With BLYP, we obtain for hcp Lu (+3% (11-20) biaxial strain) a lowest optical phonon frequency at Γ (imaginary shown as negative) of 62.35 1/cm.
With PET-OMat-S (machine-learned potential), we obtain for tetragonal PbCuTi<sub>2</sub> [P4/mmm, no. 123] a compression modulus of 101 GPa.
With Stillinger-Weber (force field), we obtain for HgZn4Se2Te3 [R3m] a V/N of 27.1 Å^3/atom.
With r2SCAN, we obtain for tetragonal NiCoAu<sub>10</sub> [I4/mmm, no. 139] (remark: not the ground state) a V/N of 16.5 Å^3/atom.
Calculations on monoclinic ZrSrP<sub>2</sub>O<sub>8</sub> [C2/m, no. 12] with PBEsol yield a compression modulus of 63 GPa.
Calculations on tetragonal Ni<sub>2</sub>Nb [I4/mmm, no. 139] with HSEsol yield a theoretical bandgap of 0.00 eV.
With PET-OMAD-S (machine-learned potential), we obtain for Ba3P2 [P-3m1] an enthalpy of formation of -0.98 eV atom⁻¹. In the lab, Ba3P2 (phase not stated) shows a formation enthalpy of -118 kcal/mol (298 K).
Calculations on Mg6ZnO7 [R-3m] with DD-r2SCANH yield a theoretical bandgap of 7.09 eV.
With HSE06, we obtain for monoclinic AuAg<sub>2</sub>Rb<sub>3</sub>Cl<sub>6</sub> [C2/m, no. 12] (keeping the K<sub>3</sub>Ag<sub>2</sub>AuCl<sub>6</sub> lattice) a theoretical bandgap of 4.91 eV.
With r2SCAN, we obtain for trigonal TiNb<sub>3</sub>TaN<sub>5</sub> [P3m1, no. 156] a room-temperature resistivity of 55.7 μΩ-cm.
Calculations on Ga3Al4As7 [R3m] with PBEsol yield a C<sub>13</sub> of 35.73 GPa, a C<sub>33</sub> of 141.5 GPa, a C<sub>44</sub> of 36.15 GPa, an isotropic Poisson ratio (VRH) of 0.258, an empirically predicted hardness H<sub>V</sub> of 6.197 GPa and a speed of sound (longitudinal, polycrystalline) of 5.355 km s⁻¹.
Calculations on rhombohedral ThLiNSe [R-3m, no. 166] ([11-20], [1-100] shear strain component = +4.5%) with r2SCAN (remark: without LO-TO splitting) yield an ω<sub>max</sub>(Γ) of 567 1/cm.
Calculations on rhombohedral NbLiS<sub>3</sub> [R3c, no. 161] with MACE-MPA-0 (machine-learned potential) yield a lowest optical phonon frequency at Γ (imaginary shown as negative) of 52.10 1/cm.
Calculations on Zr3S4Te2 [P3m1] with r2SCAN+rVV10 yield an enthalpy of formation of -1.59 eV atom⁻¹.
Calculations on rhombohedral SnCuTe<sub>2</sub> [R-3m, no. 166] with r2SCAN yield an in-plane ρ<sub>0</sub> × λ (⊥ c) of 19.84 10⁻¹⁶ Ω m² and a c-axis resistivity–mean free path product of 17.72 10⁻¹⁶ Ω m².
Calculations on cubic AgBC<sub>4</sub>N<sub>4</sub> [P-43m, no. 215] with r2SCAN+D3(BJ)-ATM yield a lowest optical phonon frequency at Γ (imaginary shown as negative) of 27.55 1/cm, a relative permittivity ε<sub>r</sub> (electronic contribution, averaged over directions) of 2.459, a n<sub>∞</sub> (orientational average) of 1.568 and an extraordinary minus ordinary refractive index of 0.000.
Calculations on rhombohedral SrSb<sub>2</sub>HfO<sub>6</sub> [R3, no. 146] with PBEsol (remark: without LO-TO splitting) yield an ω<sub>max</sub>(Γ) of 676 1/cm.
Calculations on tetragonal Al<sub>3</sub>CuRh<sub>2</sub> [P4/mmm, no. 123] with PET-OMAD-S (machine-learned potential) yield a Voigt–Reuss–Hill shear modulus of 74.53 GPa, a Hill-averaged Young's modulus of 194.1 GPa, a C<sub>11</sub> of 255.1 GPa, a C<sub>12</sub> of 108.6 GPa, a C<sub>13</sub> of 140.7 GPa and a C<sub>33</sub> of 188.7 GPa.
With PBEsol, we obtain for Sr2PdH4 [I4/mmm] a C<sub>13</sub> of 24.16 GPa, a C<sub>33</sub> of 77.34 GPa, a C<sub>44</sub> of 16.87 GPa, an isotropic Poisson ratio (VRH) of 0.270, a speed of sound (longitudinal, polycrystalline) of 3.925 km s⁻¹ and a S-wave velocity of the polycrystalline material of 2.205 km s⁻¹.
With r2SCAN, we obtain for Li2HgSiS2Se2 [C2] (remark: without LO-TO splitting) an ω<sub>max</sub>(Γ) of 517 1/cm.
With WC, we obtain for cubic PdY<sub>3</sub>Ba [Pm-3m, no. 221] an enthalpy of formation of -0.21 eV atom⁻¹.
Calculations on monoclinic CoMnP<sub>4</sub> [P2/m, no. 10] with SevenNet-l3i5 (machine-learned potential) yield an enthalpy of formation of -0.55 eV atom⁻¹.
With HSE06, we obtain for orthorhombic Pb<sub>2</sub>Mg<sub>2</sub>Cs<sub>4</sub>As<sub>3</sub>P [Fmm2, no. 42] (keeping the Cs<sub>4</sub>Mg<sub>2</sub>Cd<sub>2</sub>As<sub>3</sub>P lattice) a theoretical bandgap of 0.00 eV.
With PBEsol, we obtain for orthorhombic V<sub>3</sub>Ta<sub>2</sub> [Fmmm, no. 69] an enthalpy of formation of 0.05 eV atom⁻¹.
With MS0, we obtain for TaNi [P4/mmm] a V/N of 13.7 Å^3/atom.
Calculations on trigonal GaInY [P3m1, no. 156] with PBEsol yield a C<sub>13</sub> of 58.13 GPa, a C<sub>33</sub> of 57.82 GPa, a C<sub>44</sub> of 61.60 GPa, an isotropic Poisson ratio (VRH) of 0.276, a speed of sound (longitudinal, polycrystalline) of 4.008 km s⁻¹ and a S-wave velocity of the polycrystalline material of 2.232 km s⁻¹.
Calculations on tetragonal HfSiO<sub>4</sub> [I4<sub>1</sub>/amd, no. 141] with PBEsol yield a Tr(κ<sub>L</sub>)/3 at 300 K of 19.81 W/m-K, a κ<sub>L</sub> (⊥ c, 300 K) of 19.33 W/m-K, a lattice thermal conductivity κ<sub>L</sub> along c at 300 K of 20.76 W/m-K and an isotropic average of the lattice thermal conductivity tensor at 300 K in the absence of isotopic disorder of 19.93 W/m-K. In the lab, it shows a thermal conductivity of 13.3 W/(m K) (polycrystal, 97.6% dense, 303 K, laser flash and hot disk).
Calculations on tetragonal CdHf<sub>5</sub> [P4/mmm, no. 123] (-1% axial strain in the [100] direction) with LDA yield a near-Fermi-level density of states (DOS, window half-width ≈ 0.2 eV) of 1.173 states/eV per atom.
With r2SCAN, we obtain for Pt7Te [Fm-3m] an enthalpy of formation of 0.08 eV atom⁻¹.
Calculations on triclinic Rb<sub>3</sub>CsH<sub>4</sub>Se<sub>4</sub> [P1, no. 1] with PET-OMat-S (machine-learned potential) yield a V/N of 32.1 Å^3/atom.
Calculations on ZrWN [P31m] (on the lattice of TiWN) with HSE06 yield a near-Fermi-level density of states (DOS, window half-width ≈ 0.2 eV) of 0.224 states/eV per atom.
Calculations on tetragonal Li<sub>2</sub>AgAsS<sub>4</sub> [I-42m, no. 121] with PBEsol yield an enthalpy of formation of -0.59 eV atom⁻¹.